{"formula": "Ir₆Mn₆Re", "sg": "I4mm, no. 107", "xc": "r2SCAN", "maximum local magnetic moment [μB]": 3.76, "net magnetization [T]": 0.00, "absolute spin polarisation at the Fermi level [%]": 0.0, "energy of the lowest non-ferromagnetic order relative to the ferromagnetic state [meV per magnetic atom]": -351}
{"formula": "Fe₃Sr₂O₃S₂", "sg": "Pbam, no. 55", "measured": "ordered moment = 3.75 μB (for Fe, 2 K, neutron powder diffraction)", "xc": "r2SCAN", "maximum local magnetic moment [μB]": 3.18, "net magnetization [T]": 0.00, "energy of the lowest non-ferromagnetic order relative to the ferromagnetic state [meV per magnetic atom]": -64}
{"formula": "rhabdophane-type CePO₄", "xc": "r2SCAN+U", "remark": "the magnetic order is undecided", "maximum local magnetic moment [μB]": 0.96, "net magnetization [T]": 0.04, "energy of the lowest non-ferromagnetic order relative to the ferromagnetic state [meV per magnetic atom]": 0.0}
{"formula": "Ag₂Na₅F₈", "sg": "Cmmm, no. 65", "xc": "r2SCAN", "remark": "the magnetic order is undecided", "maximum local magnetic moment [μB]": 0.38, "net magnetization [T]": 0.06, "absolute spin polarisation at the Fermi level [%]": 89, "energy of the lowest non-ferromagnetic order relative to the ferromagnetic state [meV per magnetic atom]": 0.0}